Calculated properties

## cubic K2SiF6 (Fm-3m), neutral F vacancy, 36-atom cell
r2SCAN results
calculated widest gap near the Fermi level: 5.058 eV
calculated gap between filled and empty levels: 2.233 eV
experiment: undoped K2SiF6 (Fm-3m): optical gap 9.6 eV (powder, 7.3 K, exciton peak in synchrotron VUV luminescence excitation spectrum)

## tetragonal GaNO4 (I-4), substitutional Sn impurity at the Ga site (Sn_{Ga}), 1/4 substitution
HSE06@PBE results
remark: doubtful
calculated widest gap near the Fermi level: 2.627 eV

## monoclinic WMo3S8 (Cm), substitutional Cl impurity at the S site (Cl_{S}) (site 6 of 6), Cl doping level: 4.17%
PBE+D3(BJ) results
calculated widest gap near the Fermi level: 0.692 eV
calculated gap between filled and empty levels: 0.000 eV

## CsCaH3 (R-3m), under -1% of biaxial strain in the (111) plane (on the ordered crystal's own axes)
PBEsol results
calculated widest gap near the Fermi level: 2.577 eV
calculated gap between filled and empty levels: 2.577 eV

## Cd3SSeTe (P3m1), under -1.5% of biaxial strain in the (0001) plane (on the ordered crystal's own axes)
HSE06 results
calculated widest gap near the Fermi level: 0.822 eV
calculated gap between filled and empty levels: 0.822 eV

## Os3Sn15O14 (Cm)
HSE06@PBE results
calculated widest gap near the Fermi level: 2.390 eV
calculated gap between filled and empty levels: 2.390 eV

## tetragonal BST50 (I4mm), substitutional As impurity at the O site (As_{O}) (5-fold site), As doping level: 16.7%
TPSS results
calculated widest gap near the Fermi level: 0.577 eV
calculated gap between filled and empty levels: 0.000 eV
experiment: BaSrTi2O6 (alloy, Pm-3m): band gap 3.46 eV (film, optical absorption edge)

## trigonal SnSi4C5 (P3m1), substitutional Sc impurity at the Sn site (Sc_{Sn}), 1/4 substitution
PBEsol results
calculated widest gap near the Fermi level: 1.151 eV
calculated gap between filled and empty levels: 0.000 eV

## KI (Fm-3m), neutral K vacancy, 32-atom cell
PBEsol results
calculated widest gap near the Fermi level: 3.938 eV
calculated gap between filled and empty levels: 0.000 eV
experiment: undoped KI (B1 (NaCl-type), Fm-3m): band gap 6.2 eV

## orthorhombic Mo2SeTe3 (Pmm2)
rev-vdW-DF2 results
calculated widest gap near the Fermi level: 0.646 eV
calculated gap between filled and empty levels: 0.646 eV

## Sr3CaHF7 (Amm2)
HSE06@PBE results
calculated widest gap near the Fermi level: 6.256 eV
calculated gap between filled and empty levels: 6.256 eV

## trigonal ScAl2Ga3As6 (P31m)
HSE06 results
calculated widest gap near the Fermi level: 1.686 eV
calculated gap between filled and empty levels: 1.686 eV

## 2H-tungsten diselenide (P63/mmc)
rVV10 results
calculated widest gap near the Fermi level: 0.924 eV
calculated gap between filled and empty levels: 0.924 eV
experiment: band gap 1.22 eV (indirect)

## phenacite-type germanium nitride
HSE06@PBE results
calculated widest gap near the Fermi level: 3.289 eV
calculated gap between filled and empty levels: 3.289 eV

## rhombohedral YInAlGaO6 (R3)
HSEsol results
calculated widest gap near the Fermi level: 4.410 eV
calculated gap between filled and empty levels: 4.410 eV

## rhombohedral nickel oxide (R-3m), substitutional Li impurity at the Ni site (Li_{Ni}), 1/14 substitution
PBE+U results
calculated widest gap near the Fermi level: 2.981 eV
calculated gap between filled and empty levels: 0.000 eV
experiment: undoped NiO (R-3m): band gap 4.0 eV (powder, O K-edge x-ray emission and absorption)